First-principles data

Al₅Sb₃Se₃ in Pmm2, No. 25 by DFT-PBEsol → volume 28.1 Å³ per atom
zirconium nickel arsenide ZrNi₂As₂ in I4/mmm, No. 139, on the lattice of ZrNi2P2 by MS-PBEl → density of states within about 0.2 eV of the Fermi level 0.378 states/eV per atom
CsNaZn2P2 in P4mm by DFT-PBEsol → hole mass (harmonic mean over directions) 0.441 m_e, shear modulus (Hill average) 12.60 GPa, Young's modulus (Hill average) 32.68 GPa, elastic constant C11 84.96 GPa, elastic constant C12 10.27 GPa
Ca-Ir-Au compound CaIrAu in Imma, No. 74 by PET-OMat-S (machine-learned potential) → shear modulus (Hill average) 47.74 GPa, Young's modulus (Hill average) 125.6 GPa, Poisson's ratio (Hill average) 0.316, longitudinal speed of sound in a polycrystal 3.826 km/s, transverse speed of sound in a polycrystal 1.985 km/s, elastic Debye temperature 245.3 K
bismuth chromite (BiCrO₃) in R3c, No. 161 by DFT-PBEsol (remark: not the ground state) → volume 11.7 Å³ per atom; vs observed: BiCrO3 (C2/c): volume = 11.77 Å³/atom (80 K, diffraction)
hcp ruthenium metal, -1.5% uniaxial strain along [11-20] by GFN1-xTB (tight binding) → energy relative to the unstrained cell 3.827 meV/atom, uniaxial stress, positive in tension -6.058 GPa
hafnium vanadium oxide HfVO₄ in C2/m, No. 12, +2.4% biaxial strain in the (001) plane by mBEEF → largest spin moment on one atom 1.083 μB
Al6Te2Se3S in P3m1, +1% biaxial strain in the (0001) plane by GLLB-SC → electron effective mass 0.49 electron masses
Fe-Ga compound FeGa₂ in Fddd, No. 70, on the lattice of FeAl2 by hybrid DFT (HSE06) → calculated band gap 0.62 eV
Sr2FeTaO6 in P4/mmm by DFT (r2SCAN) → volume 12.7 Å³ per atom; vs observed: Sr2FeTaO6 (P21/c): volume = 12.57 Å³/atom (diffraction)
InAlPSb in P3m1, on the lattice of InGaPSb by DFT (r2SCAN) → elastic constant C33 134.5 GPa, elastic constant C44 25.12 GPa, Poisson's ratio (Hill average) 0.281, longitudinal speed of sound in a polycrystal 4.873 km/s, transverse speed of sound in a polycrystal 2.688 km/s, elastic Debye temperature 296.4 K
antifluorite lithium sulphide by DFT-PBEsol → volume 15.1 Å³ per atom; vs observed: volume = 15.62 Å³/atom (diffraction)